Computed values

compound; symmetry; system; theory; remark; result; experiment
NaLi3Au2Bi2; Pm; -; PBE; -; cell volume per atom 23.1 A^3/atom; -
Fe2Br5F; C2/c; -; r2SCAN+U+rVV10; -; "maximum local magnetic moment 3.78 μB; J_s 0.00 T; energy of the lowest non-ferromagnetic order relative to the ferromagnetic state -11 meV per magnetic atom"; -
NaCr5Se8; C2/m; -; r2SCAN, averaged at 300 K; -; avg. m_h* 1.27 mₑ; -
LaNi4Be; P6/mmm; -; r2SCAN; -; net magnetization 0.00 μ_B/atom; -
La4BiO4Br; C2/m; -; r2SCAN+rVV10; -; net magnetization 0.00 μ_B/atom; -
Be5O2N2; P6_3/mmc; -; PBE; -; cell volume per atom 7.0 A^3/atom; -
B8Se12S3I6; P-6c2; -; r2SCAN+rVV10; -; enthalpy of formation -0.16 eV atom⁻¹; -
CsLiCd2S3; P222_1; -; r2SCAN; -; computed energy band gap 2.25 eV; -
TlTaN2; R-3m; -; r2SCAN+rVV10; -; net magnetization 0.00 μ_B/atom; -
LuSe2; P21/c; -; r2SCAN+rVV10; -; net magnetization 0.00 μ_B/atom; -
CsFeSbI7; R3m; -; PBE; -; "density ρ 4.03 g/cm3; decomposition energy (negative if stable) 16 meV per atom; E_coh per atom 2.30 eV atom⁻¹"; -
Cu2CoSnSe4; I-42m; -; r2SCAN; -; "density ρ 5.69 g/cm3; decomposition energy (negative if stable) -1 meV per atom; E_coh per atom 3.59 eV atom⁻¹"; density = 5.6699 g/cm³ (tetragonal, X-ray density)
VFeP; Pnma; no spin; r2SCAN; -; "shear modulus G 147 GPa; E-modulus 371 GPa"; -
W4Co3; P6/mmm; -; r2SCAN; -; "maximum local magnetic moment 1.08 μB; J_s 0.00 T; absolute spin polarisation at the Fermi level 0.0 %; energy of the lowest non-ferromagnetic order relative to the ferromagnetic state -11 meV per magnetic atom"; -
KCu2ClF5; Cc; -; r2SCAN+rVV10; -; net magnetization 0.00 μ_B/atom; -
Ni2Mn3F10; C2/m; -; r2SCAN+U; -; computed minimum direct band gap 3.55 eV; -
K2Ca3Cu2O4(CO3)2; Cmce; -; r2SCAN linear response, Monte Carlo; -; AFM transition temperature T_N from linear-response J_ij 226 K; -
ZrSiSb; P4/nmm; -; r2SCAN; -; enthalpy of formation -0.63 eV atom⁻¹; -
tetragonal BiOBr; P4/nmm; -; rev-vdW-DF2; -; cell volume per atom 21.3 A^3/atom; volume = 20.64 Å³/atom (diffraction)
Th2Sb; I4/mcm; -; r2SCAN; -; enthalpy of formation -0.68 eV atom⁻¹; -
népouite (Ni3Si2O5(OH)4); P31m; -; r2SCAN+U; -; "density ρ 3.57 g/cm3; decomposition energy (negative if stable) -13 meV per atom"; -
LiAlSeBr2; C222_1; -; r2SCAN; -; "density ρ 3.25 g/cm3; decomposition energy (negative if stable) 4 meV per atom; E_coh per atom 3.45 eV atom⁻¹"; -
CaEuS2; P4/mmm; -; r2SCAN; -; "shear modulus G 42 GPa; E-modulus 101 GPa"; -
Cu(OH)F; Pna2_1; -; r2SCAN; -; net magnetization 0.00 μ_B/atom; -
LiMnO2; Pmmn; transition: Néel; r2SCAN+U linear response, Monte Carlo; -; AFM transition temperature T_N from linear-response J_ij 170 K; Néel temperature = 261.5 K (by neutron diffraction, on a powder)
TlPbLaSe6; I4cm; -; r2SCAN; -; cell volume per atom 28.7 A^3/atom; -
PrThSbTe; F-43m; -; r2SCAN+rVV10; -; "density ρ 8.92 g/cm3; decomposition energy (negative if stable) 158 meV per atom"; -
Rb4K2Fe2O5; C2/m; -; r2SCAN; -; enthalpy of formation -1.44 eV atom⁻¹; -
BaTe2; Pa-3; -; PBE; -; enthalpy of formation -1.10 eV atom⁻¹; -
Ag2ZnCl4; I-42m; -; HSEsol; -; cell volume per atom 27.1 A^3/atom; -
CsPTeO6; P312; -; r2SCAN+rVV10; -; "density ρ 4.64 g/cm3; decomposition energy (negative if stable) 121 meV per atom; E_coh per atom 4.38 eV atom⁻¹"; -
Sr2VMoO6; P21/c; -; a study of an altermagnet's splitting in HSE06 (with r2SCAN+U's k-mesh correction); from a coarse k-mesh; average altermagnetic spin splitting (HSE06) 0.139 eV; -